SrScSn (space group P4/nmm) was studied in PBEsol, where its formation energy equals -0.61 eV per atom.
Within HISS, trigonal PtAuGa$_2$ (space group P-3m1, No. 164) is found to have a density of states within about 0.4 eV of the Fermi level of 0.297 states/eV per atom.
Within LDA, a Cd atom occupying an Ag lattice site in rhombohedral SrMg$_4$AgZn$_2$ (space group R-3m, No. 166) (substituted fraction x = 1/4) is found to have a density of states within about 0.4 eV of the Fermi level of 0.426 states/eV per atom.
A neutral Fe vacancy in Ta5Mo4Fe (space group P4/mmm) (40-atom cell) was studied in r2SCAN, where its mean outward shift of the defect site's first shell of neighbours equals -0.035 Å and its largest shift of a host atom equals 0.036 Å.
Within r2SCAN, the (110) surface of YSc4 (space group I4/m) (15.5 Å film) is found to have a work function of 3.07 eV.
The (110) surface of TaNi2Ga (space group Fm-3m) (8.4 Å film) was studied in PBEsol, where its work function equals 4.55 eV.
The (100) surface of SrPdZnGa2 (space group I-4m2) (8.7 Å film) was studied in BEEF-vdW, where its work function equals 3.83 eV.
Within r2SCAN+SOC, a (110)-oriented tetragonal Ag$_7$Cu$_3$ surface (space group P4mm, No. 99) (4.0 Å slab) (remark: doubtful: it includes the strain energy of another functional's geometry) is found to have a surface energy of 1.15 J/m².
Within MACE-MPA-0 (machine-learned potential), orthorhombic In$_2$Bi$_2$S$_2$SeTe$_3$ (space group Imm2, No. 44) (remark: doubtful: the cell and its end members may not have kept one structure) is found to have an energy of mixing from In4S2SeTe3 and Bi4S2SeTe3 in the Imm2 structure of 4.503 meV/atom.
Within HSE06, trigonal RbFeO$_6$I (space group P312, No. 149) is found to have a largest spin moment on one atom of 1.876 μB.
a (110)-oriented tetragonal FeRh$_5$Ga$_4$ surface (space group P4/mmm, No. 123) (8.4 Å slab) was studied in HSE06, where its work function equals 4.80 eV.
Within HSE12s, the (110) surface of InGaBi2 (space group C2/m) (12.8 Å film) is found to have a calculated band gap of 0.00 eV.
a (110)-oriented tetragonal Sr$_4$Mg$_5$La surface (space group P4/mmm, No. 123) (5.7 Å slab) was studied in PET-MAD-S 1.6 (machine-learned potential), where its surface energy equals 0.53 J/m².
a (10-11)-oriented rhombohedral Co$_2$PtNi$_2$ surface (space group R-3m, No. 166) (8.9 Å slab) was studied in r2SCAN+rVV10, where its density of states within about 0.2 eV of the Fermi level equals 0.921 states/eV per atom, its spin polarisation near the Fermi level equals -65.29 % and its largest spin moment on one atom equals 2.172 μB.
Within vdW-DF3-opt1, a (100)-oriented orthorhombic Y$_2$CuSe surface (space group Cmcm, No. 63) (15.4 Å slab) is found to have a density of states within about 0.2 eV of the Fermi level of 0.796 states/eV per atom.
Within PBEsol, orthorhombic CoB (space group Pnma, No. 62) is found to have a density of states within about 0.2 eV of the Fermi level of 0.194 states/eV per atom.
The (010) surface of PdAu2Sn4 (space group C2/m) (4.2 Å film) was studied in vdW-DF3-opt2, where its density of states within about 0.2 eV of the Fermi level equals 0.573 states/eV per atom.
tetragonal CaCu$_4$As$_2$ (space group P4$_2$/mnm, No. 136) was studied in HSE06, where its calculated band gap equals 0.00 eV.
a (010)-oriented monoclinic LaCoN$_3$ surface (space group C2/m, No. 12) (4.0 Å slab) was studied in PBEsol, where its calculated band gap equals 0.46 eV.
The (101) surface of RbSrCl2Br (space group P4/mbm) (7.0 Å film) was studied in HSE06 (remark: doubtful: the cells may differ in a second way, such as a distortion that only some of them made, so their differences needn't come from the stated change), where its surface energy equals 0.18 J/m².
A Se atom occupying a B lattice site in tetragonal W$_2$FeB$_2$ (space group P4/mbm, No. 127) (substituted fraction x = 1/12) was studied in TM, where its density of states within about 0.4 eV of the Fermi level equals 0.512 states/eV per atom, its spin polarisation near the Fermi level equals -15.90 %, its net spin moment of the cell equals 9.837 μB and its largest spin moment on one atom equals 1.716 μB.
Within PBEsol, a (110)-oriented CrB-type YGe surface (3.9 Å slab) is found to have a surface energy of 1.71 J/m².
tetragonal NdCoAsO (space group P4/nmm, No. 129) was studied in r2SCAN, where its density of states within about 0.2 eV of the Fermi level equals 1.215 states/eV per atom, its spin polarisation near the Fermi level equals 84.81 % and its largest spin moment on one atom equals 2.811 μB. As measured, NdCoAsO (P4/nmm) has an ordered moment of 1.39 μB (tetragonal ZrCuSiAs type, for Nd, 0.3 K, powder neutron diffraction).
The (010) surface of Sc6PtCu5 (space group Cmmm) (6.8 Å film) was studied in WC (remark: doubtful: it includes the strain energy of another functional's geometry), where its surface energy equals 1.66 J/m².
Within r2SCAN, a Si atom occupying an As lattice site (site 1 of 2) in monoclinic B$_5$N$_3$As$_2$ (space group Cm, No. 8) (substituted fraction x = 1/6) is found to have a lattice constant a of 9.545 Å, a lattice constant b of 2.834 Å, a lattice constant c of 7.197 Å, a mean distance from the doped site to its 4 nearest neighbours of 1.965 Å and a change in volume per atom of -1.351 %.
Within HSE06, a (001) film of GeO2 (about 10 Å thick, with S for the outermost O) is found to have an electron affinity of 4.49 eV.
orthorhombic InAl$_5$P$_6$ (space group C222, No. 21) was studied in PBEsol, where its calculated widest gap near the Fermi level equals 1.488 eV and its calculated gap between filled and empty levels equals 1.488 eV.
Within PBEsol+D3(BJ), tetragonal MgHgS$_2$ (space group I-42d, No. 122) is found to have a calculated widest gap near the Fermi level of 1.201 eV and a calculated gap between filled and empty levels of 1.201 eV.
a (100)-oriented monoclinic Ag$_2$In$_3$ surface (space group C2/m, No. 12) (4.5 Å slab) was studied in PBEsol, where its surface energy equals 0.62 J/m².
A Pb atom occupying a Nb lattice site (14-fold site) in tetragonal Ta$_4$Nb$_3$V (space group P4/mmm, No. 123) (substituted fraction x = 1/12) was studied in r2SCAN, where its substitution energy equals 0.47 eV.
Within r2SCAN, the (11-20) surface of Hf3NbC2Si2 (space group P3m1) (4.8 Å film) is found to have a mean distance to the nearest neighbour of 2.240 Å, a distance between the film's outermost nuclei of 3.310 Å and a shortest distance between two atoms of 2.040 Å.
orthorhombic GdMnO$_3$ was studied in HSE12 (remark: not the ground state), where its net magnetic moment equals 2.20 μB per atom.